Calculated properties

Calculations on a substitutional Sr impurity at the Ba site (site 1 of 2) in Ba₃HfO₉Ti₂ (Pmm2, #25) (1 of 6 replaced) with RPBE yield a calculated widest DOS gap near the Fermi level EF of 2.171 eV and a calculated energy gap between occupied and unoccupied states of 2.171 eV.

With vdW-DF-C09, we obtain for a 2D form of Ga₄S₂SeTe (remark: doubtful) an electron affinity (EA) of 4.02 eV.

Calculations on the (112̄0) CHfW surface (P3m1, #156) (slab thickness = 7.7 Å) with GGA-PBE yield an electronic DOS in a window of about ±0.2 eV centered on the Fermi energy of 0.697 states/eV per atom.

With GGA-PBE, we obtain for the (10-10) surface of InAlS3 (R-3) (5.5 Å film) an electron affinity (EA) of 4.62 eV.

With MACE-MPA-0 (machine-learned potential), we obtain for a neutral Zn monovacancy (site 2 of 4) in MgO₈Zn₇ (Amm2, #38) (32-atom cell, chemical potentials of the pure elements) a formation energy of 4.56 eV.

Calculations on a sheet of SnPtS4 (P2/m) (1 layer) with PBE+D3(BJ) yield a cleavage energy of 0.42 J/m^2.

With MACE-MPA-0+D3(BJ) (machine-learned potential), we obtain for a sheet of CdI2-type MgI2 (P-3m1) (3 layers) a cleavage energy of 0.22 J/m^2.

With HSE06@PBE, we obtain for the (100) surface of rutile MgF2 (P42/mnm) (4.7 Å film) a calculated direct band gap of 8.655 eV. As measured, bulk MgF2 (P42/mnm) has a band gap of 12.4 eV (reflectance).